| compound | space group | system | theory | remark | highest optical phonon frequency at Γ [cm^-1] | measured |
|---|---|---|---|---|---|---|
| LiGaAs | P63/mmc | - | PBEsol | without LO-TO splitting | 370 | - |
| NaNbS2 | P6_3/mmc | - | PET-OMAD-S (machine-learned potential) | without LO-TO splitting | 398 | - |
| M'-YTaO4 | - | - | PBEsol | without LO-TO splitting | 803 | highest zone-centre phonon = 818 cm⁻¹ (M' (modified monoclinic), powder, Raman-active modes only, Raman spectroscopy) |
| GaAl2N3 | I-4m2 | - | PBEsol | without LO-TO splitting | 765 | - |
| Cr3Si-type Ti3Pt | - | - | PBEsol | without LO-TO splitting | 315 | - |
| MgS | P6_3mc | - | PBEsol | without LO-TO splitting | 394 | MgS (Fm-3m): highest zone-centre phonon = 240 cm⁻¹ (infrared spectroscopy) |
| ordered Mg0.5Cd0.5Se | P3m1 | - | PBEsol | without LO-TO splitting | 270 | - |
| B2 NiAl | - | - | PBEsol | without LO-TO splitting | 304 | - |
| NaSbF6 | Fm-3m | +1.5% uniaxial strain along [111] | PBEsol | without LO-TO splitting | 627 | - |
| galena (PbS) | Fm-3m | +3% biaxial strain parallel to (001) | PBEsol | without LO-TO splitting | 75 | unstrained PbS (Fm-3m): highest zone-centre phonon = 65.04 cm⁻¹ (300 K, zone-centre TO phonon) |
| rhombohedral perovskite KO3Nb | - | - | PBEsol | without LO-TO splitting | 566 | highest zone-centre phonon = 600 cm⁻¹ (A1(TO) frequency) |
| alpha-CsCl | - | under 6 GPa | PBEsol | without LO-TO splitting | 155 | CsCl (Pm-3m): highest zone-centre phonon = 101 cm⁻¹ (film, far-infrared transmission) |
| rock-salt SrTe | Fm-3m | -0.8% biaxial strain parallel to (001) | PBEsol | without LO-TO splitting | 126 | - |
| Ti2NbRu3 | P4/mmm | - | PBEsol | without LO-TO splitting | 325 | - |
| BaPb2P2 | P-3m1 | - | PBEsol | without LO-TO splitting | 220 | - |
| B2 CoAl | Pm-3m | - | PBE | without LO-TO splitting | 334 | - |
| diamond (C) | - | under 20 GPa | PBEsol | without LO-TO splitting | 1364 | C (diamond, Fd-3m) at ambient pressure: highest zone-centre phonon = 1333 cm⁻¹ (single crystal, confocal micro-Raman) |
| B2 RuAl | Pm-3m | +1.6% biaxial strain in the (001) plane | PBEsol | without LO-TO splitting | 312 | - |
| MgZn2Te3 | I-4m2 | - | PET-OMAD-S (machine-learned potential) | without LO-TO splitting | 280 | - |
| α-cristobalite SiO2 | - | - | PET-OMAD-S (machine-learned potential) | without LO-TO splitting | 1165 | highest zone-centre phonon = 1196 cm⁻¹ (powder, infrared spectroscopy) |
| TiNbMoC2 | R3m | - | PBEsol | without LO-TO splitting | 641 | - |
| B3 BeS | - | -3% uniaxial strain parallel to [111] | PBEsol | without LO-TO splitting | 611 | - |
| CuAl5 | P2/m | - | PBEsol | without LO-TO splitting | 344 | - |
| AgNi2Sn | Fm-3m | - | vdW-DF-cx | without LO-TO splitting | 207 | - |